Computed values

Task: estimate the r²SCAN result for zirconium nickel silicide (ZrNi2Si2) (space group No. 139) (+1.5% [001] uniaxial strain).
Answer: volume 13.6 Å³/atom
As measured, unstrained ZrNi2Si2 (I4/mmm) has a volume of 13.61 Å³/atom (diffraction).

Q: What does PET-MAD-S 1.6 (machine-learned potential) give for the Ti-Ta-W-Al compound TiTaWAl (space group No. 47)?
A: The volume is 16.3 Å³/atom.